DFT results

triclinic ordered HgTe0.5S0.5 (P1, no. 1), +3.6% axial strain along [100] at fixed cross-section by AM05 => calculated smallest direct gap 0.969 eV
tetragonal ordered Sc0.6Al0.4N (I-4m2, no. 119), cell parameters taken from Sc3Ga2N5 by B3PW91 => calculated smallest direct gap 3.664 eV
monoclinic C7H4Br2O (P21/m, no. 11), under biaxial strain of -1.5% in the (010) plane by HSE06+D3 => calculated smallest direct gap 3.064 eV, energy relative to the unstrained cell 0.802 meV/atom, mean in-plane stress, positive in tension -0.495 GPa
RbHg2ScTe4 (I222) by sX-LDA => calculated smallest direct gap 1.943 eV, hole mass (harmonic mean over directions) 1.631 m_e
trigonal Ga5InAsSb5 (P3m1, no. 156), under uniaxial strain of +1.2% in the [0001] direction by HSE06 => calculated smallest direct gap 0.524 eV
monoclinic ordered TlBr0.8I0.2 (C2/m, no. 12), under biaxial strain of +1.5% in the (001) plane by GW (G0W0@PBEsol) => calculated smallest direct gap 3.082 eV
monoclinic SbSe2 (C2/m, no. 12), under biaxial strain of +2% in the (001) plane by evGW0@PBEsol => calculated smallest direct gap 1.227 eV
TiBr2Cl (Amm2), on the lattice of ZrBr2Cl by rev-vdW-DF2 => calculated smallest direct gap 0.200 eV
orthorhombic MoTa2O8 (Cmm2, no. 35) by GLLB-SC => calculated smallest direct gap 3.082 eV
thortveitite (Sc2Si2O7) (C2/m, no. 12) by HSE06 => calculated smallest direct gap 6.554 eV, hole mass (harmonic mean over directions) 2.944 m_e
monoclinic ZrGeO4 (Cm, no. 8), cell parameters taken from TiGeO4 by HSE06 => calculated smallest direct gap 5.787 eV
C6H14Fe2N4O4Te2 (P-1) by r2SCAN+D3(BJ) => calculated smallest direct gap 1.631 eV
cubic Rh3IrTi4As4 (P-43m, no. 215), cell parameters taken from Hf4IrRh3As4 by r2SCANh => calculated smallest direct gap 1.613 eV
Al4Te3Se3 (Cm), on the lattice of Al4Te3S3 by DSH => calculated smallest direct gap 3.248 eV
monoclinic Sn2HfSe6 (C2/m, no. 12) by LDA (remark: doubtful: the gap is so narrow that the bands may be crossed or inverted) => calculated smallest direct gap 0.448 eV
rhombohedral CdH12TeO9 (R3, no. 146), cell parameters taken from MgH12TeO9 by GW (G0W0@HSE06) => calculated smallest direct gap 7.066 eV
hexagonal Al4SiC4 (P63mc, no. 186), under biaxial strain of -3% in the (0001) plane, other dimensions fixed by HSE06 => calculated smallest direct gap 2.716 eV, hole mass (harmonic mean over directions) 0.990 m_e, energy relative to the unstrained cell 34.66 meV/atom, mean in-plane stress, positive in tension -17.70 GPa [lab value: unstrained Al4SiC4 (hexagonal wurtzite-type Al4SiC4, P63mc): smallest direct gap = 3.2 eV (phase modulated spectroscopic ellipsometry)]
monoclinic HfHg3Se2Br6 (P21/c, no. 14), under +2.25% shear between [100] and [010] by r2SCAN50 => calculated smallest direct gap 5.705 eV
trigonal GeSi2 (P-3m1, no. 164) by HSE06 => calculated smallest direct gap 1.197 eV
monoclinic NbAlO4, under uniaxial strain of +1.6% in the [010] direction by LDA => calculated smallest direct gap 3.735 eV
MgBe3Ge4P8 (C2), -0.75% biaxial strain in the (001) plane by r2SCAN => calculated smallest direct gap 1.346 eV
rhombohedral TlScK2F6 (R3, no. 146) by BLYP => calculated smallest direct gap 4.734 eV
monoclinic InAlGa6As7Sb (Cm, no. 8) by HSE06 => calculated smallest direct gap 1.042 eV
CaH2S2 (P-3m1) by MS1 => calculated smallest direct gap 4.556 eV
hexagonal GaInO3 (P61, no. 169), under uniaxial strain of -1% in the [0001] direction by PBEsol => calculated smallest direct gap 2.076 eV [lab value: unstrained GaInO3 (β-Ga2O3 type, C2/m): band gap = 3.3 eV (approximate)]
monoclinic C6H4Br2O2S (Pc, no. 7) by LDA => calculated smallest direct gap 2.851 eV
CaZrNi2Sb2 (R3m) by PBEsol => calculated smallest direct gap 0.818 eV
C16H22Br6F2Sb2Sn (P-1) by HSE06+D3(BJ) => calculated smallest direct gap 2.970 eV, shear modulus (Hill average) 3.86 GPa, Young's modulus (Hill average) 10.15 GPa, Poisson's ratio (Hill average) 0.313
monoclinic As2SSe2 (C2/m, no. 12), at p = 2 GPa by vdW-DF-cx => calculated smallest direct gap 0.570 eV
hexagonal HgS (P63/mmc, no. 194) by HSEsol => calculated smallest direct gap 0.325 eV [lab value: HgS (P3221): band gap = 2.0 eV]
Ga6NP5 (P3m1), -1% biaxial strain in the (0001) plane by HSE06 => calculated smallest direct gap 0.388 eV
C2N2S3 (Pnma) by r2SCAN+D3(BJ) => calculated smallest direct gap 2.824 eV